- trigonal ZnBeS₂ (space group P3m1, No. 156): GGA-PBEsol computed band gap Eg 3.0 eV
- cubic CsCdCl3 (space group Pm-3m): mBJ computed band gap Eg 3.8 eV [experiment: CsCdCl3 (P63/mmc): optical gap = 4.75 eV (optical absorption)]
- GaBP2 (space group P-4m2): HSE06@PBE computed band gap Eg 1.1 eV
- tetragonal AlInP₂ (space group P4̄m2, No. 115), -3.6% strain along the [100] axis, no transverse cell relaxation: GGA-PBE computed band gap Eg 1.4 eV [experiment: Al0.5In0.5P (alloy, F-43m): smallest direct gap = 2.61 eV (film, 6e+17 carriers per cm³, p-type cladding layer in laser structure, photoreflectance)]
- aluminum (Al), pressure: 10 GPa: DFT-LDA computed band gap Eg 0.0 eV [experiment: Al (Fm-3m) at ambient pressure: band gap = 0 eV (a metal, no gap)]
- zinc-blende GaSb (space group F-43m), +2.25% uniaxial strain along [111], other dimensions held: PBE0 computed band gap Eg 1.3 eV [experiment: unstrained GaSb (zincblende, F-43m): band gap = 0.7 eV (300 K)]
- rhombohedral sodium bismuth sulfide (NaBiS₂) (space group R3̄m, No. 166): revTPSS computed band gap Eg 1.6 eV [experiment: NaBiS2 (alloy, Fm-3m): band gap = 1.4 eV (nanostructure, optical absorption)]
- NiTiGe half-Heusler: DFT-LDA computed band gap Eg 0.7 eV